Task: estimate the HSE06@PBE result for rhombohedral CsRb3PbCl6 in R-3c, #167.
Answer: calculated band gap 5.21 eV

Q: What does rSCAN give for orthorhombic Ni4SnSi3 in Pmm2, #25?
A: The calculated band gap is 0.00 eV.

Q: What does PBE+U give for MgO (magnesium monoxide)?
A: The calculated band gap is 4.53 eV.
In the lab, it shows a band gap of 7.8 eV.

Q: What does HSE06@PBE give for a 2D sheet of monoclinic Ga6TeSe3S2 in Cm, #8 (3 layers)?
A: The calculated band gap is 1.82 eV.

Q: What does WC give for the (110) surface of chalcopyrite copper aluminium ditelluride (8.5 Å film)?
A: The calculated band gap is 0.78 eV.
In experiments on bulk CuAlTe2 (chalcopyrite, I-42d), the band gap is 2.06 eV (300 K).

Q: What does WC give for the (10-10) surface of wurtzite boron monophosphide in P63mc, #186 (8.3 Å film)?
A: The calculated band gap is 0.71 eV.
In experiments on bulk BP (F-43m), the band gap is 2.1 eV.

Task: estimate the DFT (PBE) result for the (11-20) surface of Hg2SSe in P3m1 (6.4 Å film).
Answer: calculated band gap 1.29 eV

Q: What does PBE0 give for 2H-aluminum monophosphide?
A: The calculated band gap is 3.43 eV.
As measured, AlP (zincblende, F-43m) has a band gap of 2.41 eV (298 K, indirect).

Q: What does DFT-LDA give for the (11-20) surface of InGaAsP in P3m1 (8.3 Å film)?
A: The calculated band gap is 1.25 eV.

Q: What does DFT (PBE) give for cubic CeHf3O8 in Pm-3m, #221?
A: The calculated band gap is 2.19 eV.

Task: estimate the DFT (PBE) result for the (001) surface of monoclinic Ni3Ga2Sn2 in C2/m, #12 (14.7 Å film).
Answer: calculated band gap 0.00 eV

Q: What does HSE06@PBE give for the (001) surface of diamond cubic Si in Fd-3m (4.1 Å film, hydrogen-capped)?
A: The calculated band gap is 2.97 eV.
When bulk Si (crystalline, Fd-3m) is measured, the band gap is 1.1 eV.